DFT results

Crystal  Symmetry  System  Functional  Remark  Result  lab value
orthorhombic Zr-Zn-Al compound Zr<sub>2</sub>ZnAl  Amm2, no. 38  -  PBEsol  -  N(E) within ~0.2 eV of E<sub>F</sub> 1.204 states/eV per atom; average Fermi velocity 2.848 10⁵ m/s; isotropic shear modulus μ (Hill approximation) 60.10 GPa; E<sub>Hill</sub> 152.7 GPa; VRH Poisson's ratio 0.270; polycrystalline longitudinal sound velocity 5.612 km s⁻¹  -
Zr-Ti-Nb compound ZrTi<sub>3</sub>Nb<sub>3</sub>  -  slab model of the (001) surface, ~15 Å thick, indexed on the ordered crystal's axes, outermost Zr replaced by Sc  r2SCAN  -  N(E) within ~0.2 eV of E<sub>F</sub> 1.385 states/eV per atom  -
xifengite (Fe<sub>5</sub>Si<sub>3</sub>)  -  Al replacing Fe (15-fold site), 1 of 20 replaced  LDA  -  N(E) within ~0.4 eV of E<sub>F</sub> 0.969 states/eV per atom; spin polarization near E<sub>F</sub> -26.48 %; largest local magnetic moment (spin contribution) 1.614 μB  -
hexagonal NaBeP (sodium beryllium phosphide)  P-6m2, no. 187  (11-20) face, 9.1-Å-thick slab  SCAN  -  electron affinity 3.18 eV  -
orthorhombic TiV<sub>2</sub>WN<sub>2</sub> (titanium vanadium tungsten nitride)  Imm2, no. 44  -  MACE-MPA-0 (machine-learned potential)  -  formation energy from the elements -0.80 eV/atom  -
Bi2O2Se  I4/mmm  Nb substituting for Bi, 1 in 10  r2SCAN  -  total spin moment per cell 1.926 μB  -
tetragonal Sn<sub>3</sub>Ge<sub>2</sub>Si  I-4m2, no. 119  (100) face, 8.6 Å thick hydrogen-passivated film  PBEsol  -  surface formation energy with respect to the bulk and H<sub>2</sub> molecules 0.390 J/m^2  -
LaNi2BiAs  P4/nmm  (100) surface, 8.8 Å film  LDA  doubtful: the cells may differ in a second way, such as a distortion that only some of them made, so their differences needn't come from the stated change  N(E) within ~0.2 eV of E<sub>F</sub> 0.710 states/eV per atom  -
rhombohedral Ti-Mo-Al compound TiMo<sub>5</sub>Al<sub>2</sub>  R-3m, no. 166  -  r2SCAN-L  -  N(E) within ~0.4 eV of E<sub>F</sub> 1.139 states/eV per atom  -
orthorhombic ordered Ga<sub>0.8</sub>Al<sub>0.2</sub>Sb  F222, no. 22  Se replacing Sb (site 3 of 3), 1 of 15 replaced  HISS  -  N(E) within ~0.4 eV of E<sub>F</sub> 0.318 states/eV per atom  -
monoclinic Nb<sub>4</sub>IrPd<sub>3</sub>Si<sub>4</sub> (niobium iridium palladium silicide)  Pm, no. 6  neutral Pd antisite on the Nb site (site 2 of 4), 24 atoms/cell  r2SCAN+SOC  -  N(E) within ~0.4 eV of E<sub>F</sub> 0.493 states/eV per atom  -
rock-salt VN  Fm-3m  -  r2SCAN  -  lattice parameter a 4.106 Å; D<sub>calc</sub> 6.233 g/cm³; average nearest-neighbour interatomic distance 2.053 Å; mean separation ⟨d⟩ between vanadium and its 6 closest neighbors 2.053 Å  a = 4.139 Å (powder), density = 6.04 g/cm³ (B1 rock-salt, directly measured, not X-ray)
monoclinic NiAgSe<sub>3</sub> (nickel silver selenide)  C2/m, no. 12  (010) face, 11.6-Å-thick slab  MACE-MPA-0 (machine-learned potential)  -  surface energy 0.53 J/m^2  -
monoclinic Ti-Al compound Ti<sub>3</sub>Al<sub>7</sub>  C2/m, no. 12  (110) face, 7.5-Å-thick slab  r2SCAN  -  average nearest-neighbour interatomic distance 2.680 Å; distance between the top and bottom atomic planes of the slab 6.622 Å; minimum nearest-neighbour distance 2.598 Å  -
TaTcIrAl  F-43m  (110) surface, 13.1 Å film  HSE12s  doubtful: it includes the strain energy of another functional's geometry  surface energy 3.24 J/m^2  -
Fe-Ir-Rh compound FeIr<sub>2</sub>Rh  -  slab model of the (100) surface, thickness ≈ 8 Å, indexed as {110} in the underlying tetragonal cell, Cr substituted for the outermost Fe  PBEsol  -  work function Φ 5.20 eV  -